Simulation summary

Q: What does GGA-PBEsol give for cubic Mo$_{4}$CoGaS$_{8}$ (space group F-43m, cubic)?
A: The density of states within about 0.4 eV of the Fermi energy is 0.497 states/eV per atom, the spin polarization around the Fermi energy is -18.91 % and the maximum local spin moment is 0.646 μB.

Task: estimate the HSE06 result for the (311) cubic IrSn$_{2}$ surface (space group Fm-3m, cubic) (7.7 Å thick film) (remark: doubtful: it includes the strain energy of another functional's geometry).
Answer: surface formation energy 1.30 J/m^2

Q: What does TM give for the (100) orthorhombic TiV$_{5}$ surface (space group Cmmm, orthorhombic) (6.4 Å thick film) (remark: doubtful: it includes the strain energy of another functional's geometry)?
A: The surface formation energy is 2.74 J/m^2.

Task: estimate the r²SCAN result for hexagonal W$_{2}$N (space group P6$_{3}$/mmc, hexagonal).
Answer: lattice parameter a 2.851 Å and lattice constant c 10.32 Å

Q: What does AM05 give for Ag substituting for Pd in delta-Pd2Al3 (space group P-3m1) (8.33% Ag)?
A: The density of states within about 0.4 eV of the Fermi energy is 0.234 states/eV per atom.

Task: estimate the r²SCAN result for the neutral Va$_\text{W}$ defect in orthorhombic SrCa$_{2}$WN$_{4}$ (space group Pmn2$_{1}$, orthorhombic) (supercell of 32 atoms).
Answer: computed largest energy gap near the Fermi level 1.580 eV and computed HOMO-LUMO gap 1.580 eV

Task: estimate the WC result for tetragonal Ti$_{5}$MoCu$_{2}$ (space group I4/mmm, tetragonal).
Answer: density of states within about 0.2 eV of the Fermi energy 1.349 states/eV per atom

Task: estimate the r²SCAN+D3(BJ) result for the (100) monoclinic B$_{5}$As$_{3}$Sb$_{2}$ surface (space group C2, monoclinic) (3.9 Å thick film).
Answer: surface formation energy 1.73 J/m^2

Task: estimate the HSE06 result for a slab cut parallel to the (100) plane of MgLa$_{2}$Ga$_{2}$ (thickness t ≈ 8 Å (ordered-cell indices)).
Answer: density of states within about 0.2 eV of the Fermi energy 0.562 states/eV per atom

Q: What does LDA give for the Li$_\text{Pt}$ defect in a sheet of PtTeSe$_{4}$ (25% Li-doped)?
A: The work function is 5.63 eV.

Task: estimate the LDA result for YNi2Zn4 (space group I4/mmm).
Answer: density of states within about 0.2 eV of the Fermi energy 0.494 states/eV per atom

Task: estimate the rev-vdW-DF2 result for Te2O3ClF (space group P1).
Answer: volume per atom 17.6 Å3/atom

Task: estimate the HSE12s result for the (11-20) hexagonal LaHfAu$_{2}$Ga$_{2}$ surface (space group P-6m2, hexagonal) (4.4 Å thick film).
Answer: work function 4.10 eV

Q: What does MACE-MPA-0 (machine-learned potential) give for the Si$_\text{Ga}$ defect in hexagonal La$_{3}$Ga (space group P6$_{3}$/mmc, hexagonal) (1 out of 6)?
A: The substitution energy E$_{sub}$ is -0.08 eV.

Q: What does GGA-PBEsol give for a (10-10) film of Ba2LaAg6 (about 7 Å thick ({11-20} on the underlying hexagonal axes)) (remark: doubtful)?
A: The density of states within about 0.2 eV of the Fermi energy is 0.704 states/eV per atom.

Task: estimate the LDA result for monoclinic ZrTiSe$_{2}$Te$_{2}$ (space group P2/m, monoclinic) (remark: doubtful: it includes the strain energy of another functional's geometry).
Answer: E$_{f}$ -0.99 eV/atom

Task: estimate the r²SCAN result for the neutral Va$_\text{Ni}$ defect (site 3 of 7) in orthorhombic CoPdNi$_{14}$ (space group Amm2, orthorhombic) (supercell of 48 atoms).
Answer: average outward breathing displacement of the defect's nearest neighbours -0.020 Å and largest displacement of a host atom 0.059 Å

In the lab, MnB2 (P6/mmm) shows a volume of 7.92 Å³/atom (diffraction).
Task: estimate the r²SCAN result for monoclinic MnB$_{2}$ (space group C2/m, monoclinic).
Answer: volume per atom 7.5 Å3/atom

Task: estimate the PET-OMat-S (machine-learned potential) result for InAlGa6Sb8 (space group Pm) (close pair).
Answer: binding energy E$_{b}$ of the defect pair (negative for attraction) 0.000 eV

Q: What does HSE06 give for Se incorporated on the Te sublattice in RbK₂TeH (space group P4/mmm) (1 in 8)?
A: The substitution energy E$_{sub}$ is 0.05 eV.

Task: estimate the r²SCAN result for monoclinic Ca$_{6}$Mg$_{3}$Cu$_{10}$Au$_{2}$Ga$_{9}$ (space group P2, monoclinic) (far configuration).
Answer: minimum Au–Au separation 5.877 Å

Q: What does LDA give for the (001) orthorhombic Ca$_{3}$VN$_{3}$ surface (space group Cmcm, orthorhombic) (7.5 Å thick film)?
A: The electron affinity (EA) is 2.29 eV.

Q: What does rMS-RPBEl give for a neutral Nb vacancy (site 1 of 2) in Nb3WMo4 (space group P4/mmm) (32-atom cell)?
A: The density of states within about 0.4 eV of the Fermi energy is 0.689 states/eV per atom.

Task: estimate the r²SCAN result for the neutral Fe$_\text{Al}$ defect in tetragonal Ti$_{2}$FeIr$_{2}$PdAl$_{2}$ (space group P-4m2, tetragonal) (supercell of 32 atoms).
Answer: average outward breathing displacement of the defect's nearest neighbours -0.006 Å and largest displacement of a host atom 0.067 Å